DFT results

Crystal  Symmetry  System  Method  Remark  Result  experiment
ilmenite ZnSnO3  -  Ag_{Sn} defect, 1 in 8  HSE06  doubtful  calculated widest gap near the Fermi level 1.052 eV  undoped ZnSnO3 (R-3): band gap = 3.7 eV (powder, optical absorption)
(11-20)-oriented Ta2RuNiSi2 surface  R3m  6.1 Å film  MACE-MPA-0 (machine-learned potential)  -  surface energy 2.07 J/m²  -
Na5AuBr3Cl  Cm  -  SOGGA  doubtful  mean electron effective mass 0.63 electron masses  -
MgAcReO6  P312  neutral Re_{i} defect, 27-atom cell  HSE06  -  calculated gap between filled and empty levels 1.274 eV; net spin moment of the cell 1 μB; largest spin moment on one atom 1.540 μB  -
TiAl3N4  I4/mmm  (100) surface, 8.2 Å film  optB88-vdW  -  work function 2.50 eV  -
zinc-blende InN  -  Ru_{In} defect, 1 in 16  PBEsol  doubtful  substitution energy 2.34 eV  -
(110)-oriented RbCrCl3 surface  C2/c  12.0 Å film  vdW-DF2  not the ground state  net magnetic moment 0.80 μB per atom  -
(10-10)-oriented Hf3Ir3GaGe2 surface  P-62m  16.9 Å film  HSE06  -  work function 4.13 eV  -
(100)-oriented Sn2SiGe3 surface  I-4m2  6.3 Å film, hydrogen-capped  r²SCAN  -  distance between the film's outermost nuclei other than H 4.232 Å; shortest distance between two atoms other than H 2.384 Å  -
Zr2Cu3AgSi4  C222  -  r²SCAN  -  mean distance from Ag to its 8 nearest neighbours 2.567 Å  -
WMoS4  Pc  -  GLLB-SC  -  hole mass (harmonic mean over directions) 0.811 m_e  -
HfZr3WC5  R3m  neutral Va_{C} defect (site 4 of 5), 30-atom cell  PBEsol  -  density of states within about 0.4 eV of the Fermi level 0.224 states/eV per atom  -